β-BiPd, biaxial ε∥ = +1%, (001) plane; WC; DOS near EF (about ±0.4 eV) 0.475 states/eV per atom
ZnCdGaAl3O8 (R3m), biaxial ε∥ = -1.5%, (0001) plane; DFT (PBEsol); (0001) out-of-plane strain 1.043 %
CuAsO2 (P4mm); DFT (PBEsol); DOS near EF (about ±0.2 eV) 0.273 states/eV per atom; mean Fermi velocity ⟨vF⟩ 5.862 10⁵ m/s
CdMgSSe (Cm); PET-OMat-S (machine-learned potential); volume per atom 26.5 Å^3/atom
Nb6AsP5 (Imm2), uniaxially strained by +0.8% along [010]; MACE-MPA-0 (machine-learned potential); strain-induced change in total energy 0.846 meV/atom; longitudinal stress in uniaxial tension (+) or compression (−) 2.135 GPa
AuPF4 (Cmmm); rev-vdW-DF2 (remark: doubtful: it relaxed to a cell whose proportions differ from the given one's by over 8%); ΔHf -1.26 eV/atom
TaAsCl, sheet; DFT (r2SCAN); DOS near EF (about ±0.2 eV) 0.516 states/eV per atom
rock-salt NiH; DFT (PBEsol); unit-cell edge length a 3.670 Å; ρ 8.021 g/cm³; mean nearest-neighbour distance 1.835 Å [experiment: a = 3.74 Å (powder, 120 K, neutron diffraction)]